Computed values

When hexagonal TaSi2 is calculated with DFT-PBEsol, the aggregate shear-wave velocity VS is 4.072 km s⁻¹ and the Debye temperature derived from elastic moduli is 551.0 K. As measured, it has a Debye temperature of 552 K (from elastic constants, resonant ultrasound).
When GaAl2Sb3 (I-4m2) is calculated with DFT-PBE, the aggregate shear-wave velocity VS is 2.578 km s⁻¹ and the Debye temperature derived from elastic moduli is 272.4 K.
We ran DFT-PBEsol on AlGaIn4P6 (No. 156) and found that its aggregate shear-wave velocity VS is 2.854 km s⁻¹ and its Debye temperature derived from elastic moduli is 330.1 K.
We ran DFT-r2SCAN on AlTlPAs (No. 25) and found that its aggregate shear-wave velocity VS is 2.475 km s⁻¹ and its Debye temperature derived from elastic moduli is 280.8 K.
We ran SevenNet-l3i5 (machine-learned potential) on NiPd (No. 227) and found that its aggregate shear-wave velocity VS is 2.448 km s⁻¹ and its Debye temperature derived from elastic moduli is 343.8 K.
When layered hexagonal AlN is calculated with AM05, the aggregate shear-wave velocity VS is 5.968 km s⁻¹ and the Debye temperature derived from elastic moduli is 923.7 K. When AlN (wurtzite, P63mc) is measured, the transverse speed of sound is 6333 m/s and the Debye temperature is 950 K (0 K, calorimetric).
We ran DFT-PBEsol on zinc-blende ScN (F-43m) and found that its aggregate shear-wave velocity VS is 3.577 km s⁻¹ and its Debye temperature derived from elastic moduli is 495.0 K. Experimentally, ScN (Fm-3m) has a Debye temperature of 721 K.
When Ti2HfN3 (No. 15) is calculated with PET-OMat-S (machine-learned potential), the aggregate shear-wave velocity VS is 4.027 km s⁻¹ and the Debye temperature derived from elastic moduli is 611.5 K.
When MnTe (No. 194) is calculated with DFT-r2SCAN, the aggregate shear-wave velocity VS is 2.008 km s⁻¹ and the Debye temperature derived from elastic moduli is 229.8 K. In the lab, MnTe (hexagonal, P63/mmc) shows a transverse speed of sound of 1.73 km/s (321 K, in 40 kOe magnetic field) and a Debye temperature of 160 K.
When B2AlP2Sb (No. 156) is calculated with DFT-PBE, the aggregate shear-wave velocity VS is 4.311 km s⁻¹ and the Debye temperature derived from elastic moduli is 551.9 K.
We ran DFT-PBEsol on Al (Fm-3m) and found that its aggregate shear-wave velocity VS is 3.317 km s⁻¹ and its Debye temperature derived from elastic moduli is 438.5 K. As measured, it has a transverse speed of sound of 3.13 km/s (at 5 MHz) and a Debye temperature of 428 K (referred to 0 K).
We ran PBE+D3(BJ) on Al2PCl2Br (No. 10) and found that its aggregate shear-wave velocity VS is 1.721 km s⁻¹ and its Debye temperature derived from elastic moduli is 191.8 K.